First-principles data

crystal, symmetry, case, theory, remark, computed VBM–CBM gap [eV], observed
In5PAs3Sb, Imm2, -, r²SCAN+D3(BJ)-ATM, doubtful: the gap is so narrow that the bands may be crossed or inverted, 0.11, -
Ta2WO8, Cm, "+2.25% biaxial strain in the (001) plane, other dimensions held", DFT-HSE06, doubtful: the cell isn't fully relaxed, 2.79, -
Ru3Al5, P-6m2, -, DFT-PBEsol, -, 0.00, -
SrHfF6, R-3m, -, MS0, -, 7.51, -
TiPdCu2, Pmmn, on the lattice of TiPdAu2, vdW-DF-C09, -, 0.00, -
NbMo2Si6, C222, -2% biaxial strain in the (001) plane, DFT-HSE06, -, 0.00, -
bct In, -, +1.5% biaxial strain in the (100) plane, DFT-HSE06, -, 0.00, "unstrained In (I4/mmm): band gap = 0 eV (a metal, no gap)"
In3Ga3N4As2, P3m1, -, optB88-vdW, -, 0.00, -
AlSiTe3, C2/m, +1.5% biaxial strain in the (001) plane, GW (G0W0 from HSE06), -, 1.87, -
Pt2CoAl3, P4/mmm, -1.5% uniaxial strain along [110], DFT-HSE06, -, 0.00, -
ZnO, F-43m, +2.25% shear strain between [001] and [110], HSE12, -, 2.85, "unstrained ZnO (zinc blende, F-43m): band gap = 3.27 eV"
InB4N4P, R3m, -, DFT-HSE06, -, 0.00, -
MgAg2SiTe4, I-42m, -, PBEsol0, -, 1.97, -
Ag3CuAu2Sn2, Amm2, -, HSEsol, -, 0.00, -
Mg2Bi3As, C2, -, DFT-HSE06, -, 0.54, -
Ca4ZnHg3As4, P1, -, HISS, -, 0.95, -